formula  space group  system  functional  calculated Eg^dir [eV]  experimental value
V2O5  P-1  +3% biaxial strain in the (100) plane, other dimensions held  HSE06  3.072  unstrained V2O5 (Pmmn): smallest direct gap 2.3 eV (powder, diffuse reflectance)